First-principles data

Q: What does r2SCAN give for Cr2GaN in R3m (spins alternating (11-20) planes)?
A: The near-Fermi-level density of states (DOS, window half-width ≈ 0.4 eV) is 0.536 states/eV per atom, the largest single-site spin moment (m_max) is 2.642 μ_B and the E − E(FM start) is -96.92 meV per Cr atom.
Experimentally, Cr2GaN (P63/mmc) has an ordered moment of 1.56 μB (for Cr, 6 K, neutron powder diffraction).

Q: What does HSE06 give for ZrNb₂Si₂C₅ in P3m1, no. 156 (ordered P3m1 structure with 10% unlike-atom pairs)?
A: The near-Fermi-level density of states (DOS, window half-width ≈ 0.4 eV) is 0.207 states/eV per atom.

Task: estimate the vdW-DF2 result for NbMoSi in Pnma (at 5 GPa).
Answer: near-Fermi-level density of states (DOS, window half-width ≈ 0.4 eV) 0.678 states/eV per atom

Task: estimate the rev-vdW-DF2 result for NbW₃S₃Se₅ in P3m1, no. 156 (biaxial ε_∥ = -1%, (0001) plane).
Answer: near-Fermi-level density of states (DOS, window half-width ≈ 0.4 eV) 0.279 states/eV per atom, energy relative to the unstrained structure 3.188 meV per atom and average in-plane stress (tensile positive) -2.425 GPa

Q: What does GFN1-xTB (tight binding) give for TaW3Se8 in P-6m2?
A: The near-Fermi-level density of states (DOS, window half-width ≈ 0.4 eV) is 0.342 states/eV per atom.

Task: estimate the PBEsol result for TaSi₅CGe₅ in P3m1, no. 156.
Answer: near-Fermi-level density of states (DOS, window half-width ≈ 0.4 eV) 0.429 states/eV per atom

Task: estimate the rVV10 result for ZrSnPtSe₃Te₃ in Cm, no. 8.
Answer: near-Fermi-level density of states (DOS, window half-width ≈ 0.4 eV) 0.300 states/eV per atom

Q: What does HSE12s+SOC give for MoC in P63/mmc?
A: The near-Fermi-level density of states (DOS, window half-width ≈ 0.4 eV) is 0.267 states/eV per atom.

Task: estimate the HSE06+D3(BJ) result for Sb₆SeS₅ in P1, no. 1 (P = 1 GPa).
Answer: near-Fermi-level density of states (DOS, window half-width ≈ 0.4 eV) 0.063 states/eV per atom

Q: What does LDA give for InB₂N₃ in P6̄m2, no. 187?
A: The near-Fermi-level density of states (DOS, window half-width ≈ 0.4 eV) is 0.329 states/eV per atom.

Task: estimate the PBEsol result for Ag₃InSb₂ in Cmcm, no. 63.
Answer: near-Fermi-level density of states (DOS, window half-width ≈ 0.4 eV) 0.384 states/eV per atom

Q: What does PBEsol give for Cu₂Al₉ in P2₁/c, no. 14 (+6.75% [010]/[100] shear strain)?
A: The near-Fermi-level density of states (DOS, window half-width ≈ 0.4 eV) is 0.350 states/eV per atom and the τ_shear is 2.550 GPa.